DFT results

- orthorhombic AsCaMgPSr [Cmc21], N on the P site (N_P), 1 out of 6: HSE06 a-axis length 4.256 Å, lattice parameter b 16.38 Å, c-axis lattice parameter 7.282 Å, average distance from the dopant site to its 6 nearest neighbors 2.658 Å, lattice volume change on a per-atom basis -2.432 %
- monoclinic ordered Ge3.5Si1.5C3 [Cm]: r²SCAN a-axis length 15.07 Å, lattice parameter b 3.378 Å, c-axis lattice parameter 11.12 Å, angle β between the conventional lattice vectors a and c 128.2 °
- NbWAlC [P-3m1], neutral C vacancy (next to 6 W), 32-atom cell, from the pure elements: optB88-vdW (remark: doubtful: it includes the strain energy of another functional's geometry) ΔE_f -0.34 eV
- LaLuO3 [C2/m]: HSE06 theoretical VBM–CBM gap 5.41 eV; vs expt.: LaLuO3 (Pnma): optical gap 5.6 eV (at an unstated temperature, on a single crystal)
- trigonal Ag5Al [P-3m1], (10-10) facet, 10.0-Å-thick slab: rev-vdW-DF2 (remark: doubtful: it includes the strain energy of another functional's geometry) specific surface energy 1.09 J m-2
- Nb2W2S5Se3 [P1]: r²SCAN near-Fermi-level density of states (DOS, window half-width ≈ 0.4 eV) 0.363 states/eV per atom
- trigonal AgAlS2 [P3m1], Fe on the Ag site (Fe_Ag), 1 out of 9: r²SCAN net spin magnetisation per cell 3 Bohr magnetons, maximum site-projected spin moment 2.778 Bohr magnetons
- orthorhombic AlO4W [Cmmm], In on the W site (In_W), 1 out of 4: LAK (remark: doubtful: it includes the strain energy of another functional's geometry) substitutional energy 1.38 eV
- trigonal SSe5Zr3 [P3m1], neutral O in an interstitial position (O_i), 36-atom host supercell, chemical potentials taken from the elemental phases: r2SCAN+rVV10 ΔE_f -1.56 eV
- tetragonal AgAl2Co [I-4m2], (100) facet, 11.0-Å-thick slab: r²SCAN near-Fermi-level density of states (DOS, window half-width ≈ 0.2 eV) 0.345 states/eV per atom
- tetragonal BCo5Si2 [I4/mcm], (101) facet, 9.6-Å-thick slab: r²SCAN theoretical VBM–CBM gap 0.00 eV
- RhPd4Ni4 [I4/mmm]: MACE-MPA-0 (machine-learned potential) polycrystalline shear modulus in the Voigt-Reuss-Hill approximation 72.89 GPa, isotropic Young's modulus in the Voigt–Reuss–Hill (VRH) scheme 193.1 GPa, elastic constant C11 291.8 GPa, elastic constant C12 104.2 GPa, elastic constant C13 155.5 GPa, elastic constant C33 234.5 GPa
- cubic CoH6Rb3 [Fm-3m], neutral Rb vacancy defect (v_Rb) (12-fold site), 40-atom supercell: DSH (remark: doubtful) theoretical largest gap near E_F 4.285 eV
- Hf5TiNbN7 [R3m]: r2SCAN-L near-Fermi-level density of states (DOS, window half-width ≈ 0.4 eV) 0.351 states/eV per atom
- monoclinic Cu3O4Ti [Cm], (010) facet, 5.9-Å-thick slab: r²SCAN specific surface energy 0.51 J m-2
- orthorhombic ordered MgS0.25Te0.75 [Pmm2], neutral Mg vacancy defect (v_Mg) (next to 4 Te), 32-atom supercell: AM05 (remark: doubtful: the moment doesn't fit the electron count, so bands are partly filled on this k-mesh) net spin magnetisation per cell 1.778 Bohr magnetons, maximum site-projected spin moment 0.192 Bohr magnetons